pyrite-type GeN2, -2% uniaxial strain along [111]
functional: GW (G0W0 from r2SCAN)
E_onset (α = 10 μm⁻¹): 5.215 eV
R at 589 nm: 17.47 %
optical constant n at 589 nm: 2.436
extinction coefficient k at 589 nm: 0.000
optical constant n at 193 nm: 3.055
extinction coefficient k at 193 nm: 0.421

SiC [P3m1], +2.25% shear strain between [11-20] and [0001]
functional: DFT (LDA)
E_onset (α = 10 μm⁻¹): 4.564 eV
R at 589 nm: 22.46 %
optical constant n at 589 nm: 2.801
extinction coefficient k at 589 nm: 0.000
optical constant n at 193 nm: 3.962
extinction coefficient k at 193 nm: 1.895
measured: unstrained SiC (hexagonal, P63mc): refractive index 2.68 (single crystal, at 495.9 nm, 298 K)

LuSeH [P-6m2]
functional: WC
E_onset (α = 10 μm⁻¹): 2.904 eV
R at 589 nm: 31.31 %
optical constant n at 589 nm: 3.523
extinction coefficient k at 589 nm: 0.235
optical constant n at 193 nm: 2.004
extinction coefficient k at 193 nm: 2.439

BaSiO3 [P212121]
functional: rSCAN
E_onset (α = 10 μm⁻¹): 6.529 eV
R at 589 nm: 7.054 %
optical constant n at 589 nm: 1.723
extinction coefficient k at 589 nm: 0.000
optical constant n at 193 nm: 2.151
extinction coefficient k at 193 nm: 0.119
measured: refractive index 1.67

rhombohedral LaAlO3 [R-3c], +1.5% shear strain between [0001] and [11-20]
functional: DFT-r2SCAN
E_onset (α = 10 μm⁻¹): 5.346 eV
R at 589 nm: 12.80 %
optical constant n at 589 nm: 2.114
extinction coefficient k at 589 nm: 0.000
optical constant n at 193 nm: 2.374
extinction coefficient k at 193 nm: 0.955
measured: unstrained LaAlO3 (R-3c): refractive index 2 (at 1240 nm, spectroscopic ellipsometry)

CaLa2TiO6 [R-3]
functional: DFT-r2SCAN
E_onset (α = 10 μm⁻¹): 4.054 eV
R at 589 nm: 15.08 %
optical constant n at 589 nm: 2.270
extinction coefficient k at 589 nm: 0.000
optical constant n at 193 nm: 2.356
extinction coefficient k at 193 nm: 0.893

CsLi3Ta4S12 [Im-3]
functional: TPSSh
E_onset (α = 10 μm⁻¹): 0.652 eV
R at 589 nm: 42.74 %
optical constant n at 589 nm: 3.722
extinction coefficient k at 589 nm: 1.925
optical constant n at 193 nm: 1.670
extinction coefficient k at 193 nm: 0.939

SiSe2 [Ibam], at 6 GPa
functional: TASK
E_onset (α = 10 μm⁻¹): 3.981 eV
R at 589 nm: 18.74 %
optical constant n at 589 nm: 2.526
extinction coefficient k at 589 nm: 0.000
optical constant n at 193 nm: 2.996
extinction coefficient k at 193 nm: 1.531

CS2 [R-3c], at 1 GPa
functional: HSE06+D3
E_onset (α = 10 μm⁻¹): 4.053 eV
R at 589 nm: 13.68 %
optical constant n at 589 nm: 2.174
extinction coefficient k at 589 nm: 0.000
optical constant n at 193 nm: 0.116
extinction coefficient k at 193 nm: 0.967

Cs2AgSbF6 [Fm-3m]
functional: DFT-PBEsol
E_onset (α = 10 μm⁻¹): 2.907 eV
R at 589 nm: 11.16 %
optical constant n at 589 nm: 2.003
extinction coefficient k at 589 nm: 0.000
optical constant n at 193 nm: 1.657
extinction coefficient k at 193 nm: 0.368

Lu2S3 [Fddd]
functional: DFT-PBEsol
E_onset (α = 10 μm⁻¹): 2.427 eV
R at 589 nm: 28.20 %
optical constant n at 589 nm: 3.264
extinction coefficient k at 589 nm: 0.051
optical constant n at 193 nm: 2.343

monoclinic Y2O3, at 10 GPa
functional: DFT-PBEsol
E_onset (α = 10 μm⁻¹): 5.014 eV
R at 589 nm: 14.02 %
optical constant n at 589 nm: 2.197
extinction coefficient k at 589 nm: 0.000
optical constant n at 193 nm: 2.893
extinction coefficient k at 193 nm: 0.812
measured: Y2O3 (B, C2/m) at ambient pressure: refractive index 1.97 (at 589 nm)

AgGaOS [P21/c]
functional: DFT-HSE06
E_onset (α = 10 μm⁻¹): 3.557 eV
R at 589 nm: 18.99 %
optical constant n at 589 nm: 2.538
extinction coefficient k at 589 nm: 0.121
optical constant n at 193 nm: 2.445
extinction coefficient k at 193 nm: 1.352

SrPbHf2O6 [Imm2], +1.5% biaxial strain in the (100) plane
functional: DFT-PBEsol
E_onset (α = 10 μm⁻¹): 3.884 eV
R at 589 nm: 18.02 %
optical constant n at 589 nm: 2.475
extinction coefficient k at 589 nm: 0.000
optical constant n at 193 nm: 2.102
extinction coefficient k at 193 nm: 1.895

InGa2AlSb4 [C2]
functional: DFT-PBEsol
E_onset (α = 10 μm⁻¹): 1.421 eV
R at 589 nm: 45.83 %
optical constant n at 589 nm: 4.127
extinction coefficient k at 589 nm: 2.046
optical constant n at 193 nm: 0.710
extinction coefficient k at 193 nm: 2.122

Cs2LiAlH6 [Fm-3m]
functional: TASK
E_onset (α = 10 μm⁻¹): 6.129 eV
R at 589 nm: 7.645 %
optical constant n at 589 nm: 1.764
extinction coefficient k at 589 nm: 0.000
optical constant n at 193 nm: 2.653
extinction coefficient k at 193 nm: 0.627

BaBi2Nb2O9 [I4/mmm]
functional: rev-vdW-DF2
E_onset (α = 10 μm⁻¹): 3.101 eV
R at 589 nm: 23.03 %
optical constant n at 589 nm: 2.845
extinction coefficient k at 589 nm: 0.008
optical constant n at 193 nm: 1.794
extinction coefficient k at 193 nm: 1.317

Be2Si2BiAs3 [C2]
functional: DFT-HSE06
E_onset (α = 10 μm⁻¹): 2.651 eV
R at 589 nm: 32.57 %
optical constant n at 589 nm: 3.659
extinction coefficient k at 589 nm: 0.027
optical constant n at 193 nm: 1.855
extinction coefficient k at 193 nm: 2.881

rhombohedral Ba2BiSbO6, -0.5% biaxial strain in the (0001) plane
functional: GW (G0W0 from HSE06)
E_onset (α = 10 μm⁻¹): 4.553 eV
R at 589 nm: 13.04 %
optical constant n at 589 nm: 2.130
extinction coefficient k at 589 nm: 0.000
optical constant n at 193 nm: 2.515
extinction coefficient k at 193 nm: 1.044

CsKCu2C4 [P4/mmm]
functional: DFT-r2SCAN
E_onset (α = 10 μm⁻¹): 2.270 eV
R at 589 nm: 18.51 %
optical constant n at 589 nm: 2.458
extinction coefficient k at 589 nm: 0.327
optical constant n at 193 nm: 1.558
extinction coefficient k at 193 nm: 0.348

Mg2ZrTiO6 [R3], +2% biaxial strain in the (11-20) plane
functional: DFT-HSE06
E_onset (α = 10 μm⁻¹): 5.399 eV
R at 589 nm: 11.68 %
optical constant n at 589 nm: 2.038
extinction coefficient k at 589 nm: 0.000
optical constant n at 193 nm: 2.175
extinction coefficient k at 193 nm: 0.857

ZnN6 [C2], at 2 GPa
functional: DFT-HSE06
E_onset (α = 10 μm⁻¹): 5.034 eV
R at 589 nm: 10.84 %
optical constant n at 589 nm: 1.982
extinction coefficient k at 589 nm: 0.000
optical constant n at 193 nm: 2.827
extinction coefficient k at 193 nm: 1.362

PbNb2O6 [Pmma]
functional: GAM
E_onset (α = 10 μm⁻¹): 2.701 eV
R at 589 nm: 23.97 %
optical constant n at 589 nm: 2.918
extinction coefficient k at 589 nm: 0.000
optical constant n at 193 nm: 1.674
extinction coefficient k at 193 nm: 1.094
measured: PbNb2O6 (changbaiite, R3m): refractive index 2.476 (at 589 nm, along c)

AgCuMgSiSe4 [I-4]
functional: DFT-PBEsol
E_onset (α = 10 μm⁻¹): 1.994 eV
R at 589 nm: 29.57 %
optical constant n at 589 nm: 3.268
extinction coefficient k at 589 nm: 0.587
optical constant n at 193 nm: 2.124
extinction coefficient k at 193 nm: 2.011